Simulation summary

| formula | symmetry | method | result | measured |
|---|---|---|---|---|
| ErRh₃B₂ | P6/mmm, hexagonal | DFT-PBE | bulk modulus K 215 GPa | - |
| BaPdPtSb$_{2}$ | I4/mmm | DFT-r2SCAN | formation energy from the elements -0.88 eV/atom | - |
| AgCl$_{2}$K | P6$_{3}$mc | r2SCAN+rVV10 | net magnetic moment μ 0.00 μB/atom | - |
| F$_{3}$Fe | I4/mcm | r2SCAN linear response | magnon band width W$_{mag}$ (linear-response method) 78 meV; Curie-Weiss temperature from linear response -660 K; magnon velocity v$_{m}$ calculated by the linear-response method 27.2 km/s | F3Fe (R-3c): Curie-Weiss temperature -610 K (crystalline) |
| InSe$_{3}$Si | R-3 | r2SCAN+rVV10 | ρ 5.05 g/cm³; decomposition energy ΔE$_{d}$ (compound minus competing phases) -53 meV per atom; cohesive energy (E$_{coh}$) 3.73 eV/atom | - |
| CsAuCl3 | P42/n | r2SCAN+rVV10 | atomic volume 34.1 Å3/atom | CsAuCl3 (Fm-3m): volume 28.61 Å³/atom (diffraction) |
| BC$_{2}$LiMg$_{2}$ | P4$_{2}$/mnm | DFT-PBE | ρ 2.11 g/cm³; decomposition energy ΔE$_{d}$ (compound minus competing phases) 145 meV per atom; cohesive energy (E$_{coh}$) 4.48 eV/atom | - |
| BeCr$_{2}$Se$_{4}$ | Fd-3m | a test of r2SCAN's magnetic order (no splitting calculated) | HSE06 mean altermagnetic band splitting 0.000 eV | - |